compound, space group, case, functional, remark, calculated band gap [eV], experimental value
tetragonal Ba₂Ag₂CoO₂Se₂, "I4/mmm, tetragonal", "(100) face, 8.1 Å film", HSE, "doubtful: the cells may be in different spin or electronic states, so their differences needn't come from the stated change", 1.0, bulk Ba2Ag2CoO2Se2 (I4/mmm): band gap = 1.49 eV (optical)